monoclinic Sr-Mg-Zn compound SrMg<sub>2</sub>Zn<sub>2</sub> in C2/m, No. 12
functional: MACE-MPA-0 (machine-learned potential)
min. optical phonon freq. at Γ (imag. as negative): 74.89 cm-1

monoclinic PNO<sub>2</sub>F<sub>6</sub> in C2/m, No. 12
functional: r2SCAN+rVV10
V/N: 11.4 A^3/atom

2H-WSe<sub>2</sub>, +4.5% shear, axes [11-20] and [0001]
functional: r2SCAN+D3(BJ)
remark: without LO-TO splitting
highest Γ-point phonon frequency: 312 cm-1
experimental value: unstrained WSe2 (P63/mmc): highest zone-centre phonon 310 cm⁻¹ (resonant Raman scattering)

tetragonal TaLuYAsO<sub>8</sub> in I-4m2, No. 119
functional: PBEsol
remark: without LO-TO splitting
highest Γ-point phonon frequency: 931 cm-1

CdHgTe2 in P-4m2, 3 + 3 superlattice
functional: TASK
calculated bandgap energy: 0.70 eV

hexagonal calcium platinum phosphide CaPtP in P-6m2, No. 187
functional: WC
formation energy per atom: -1.16 eV atom⁻¹

Sn5CdS6 in C2/m, on the lattice of Pb5CdS6
functional: HSE06
calculated bandgap energy: 0.82 eV

CsClF6 in R-3m, -2% uniaxial strain along [11-20]
functional: r2SCAN
static k value: 7.5

tetragonal Ta-Nb-Pd compound TaNb<sub>2</sub>Pd<sub>3</sub> in P4/mmm, No. 123
functional: MACE-MPA-0 (machine-learned potential)
C<sub>44</sub>: 98.07 GPa
Hill-averaged Poisson ratio: 0.343
longitudinal wave speed c<sub>L</sub> in a polycrystal: 4.998 km s⁻¹
isotropic aggregate V<sub>S</sub>: 2.441 km s⁻¹
θ<sub>D</sub> from elastic constants: 321.7 K

orthorhombic lead tin oxide PbSnO<sub>3</sub> in Cmcm, No. 63
functional: HISS
V/N: 13.9 A^3/atom
experimental value: PbSnO3 (Fd-3m): volume 15.39 Å³/atom (diffraction)

orthorhombic CdP<sub>2</sub>, biaxial ε<sub>∥</sub> = -2.4%, (001) plane
functional: PBEsol
remark: without LO-TO splitting
highest Γ-point phonon frequency: 467 cm-1
experimental value: unstrained CdP2 (P43212): highest zone-centre phonon 465.7 cm⁻¹ (single crystal, infrared reflectance)

rhombohedral strontium gallium phosphide SrGa<sub>2</sub>P<sub>2</sub> in R-3m, No. 166
functional: r2SCAN50+SOC
V/N: 22.0 A^3/atom

Pd3O8 in R-3, on the lattice of Ni3O8
functional: r2SCAN
min. optical phonon freq. at Γ (imag. as negative): 62.49 cm-1

Si2CSn in Fmm2, +3.6% biaxial strain in the (001) plane
functional: PET-MAD-S 1.6 (machine-learned potential)
V/N: 19.5 A^3/atom

tetragonal hafnium arsenide HfAs<sub>2</sub> in P4/nmm, No. 129
functional: SevenNet-l3i5 (machine-learned potential)
G<sub>VRH</sub>: 36.83 GPa
modulus of elasticity (Hill average): 99.15 GPa
C<sub>11</sub>: 163.9 GPa
C<sub>12</sub>: 81.39 GPa
C<sub>13</sub>: 70.73 GPa
C<sub>33</sub>: 192.2 GPa

orthorhombic ordered Mg<sub>0.8</sub>Zn<sub>0.2</sub>O in Immm, No. 71, biaxial ε<sub>∥</sub> = -1%, (010) plane
functional: LDA
E<sub>strain</sub>: 2.041 meV atom⁻¹
average of the two in-plane principal stresses (tension taken as positive): -3.638 GPa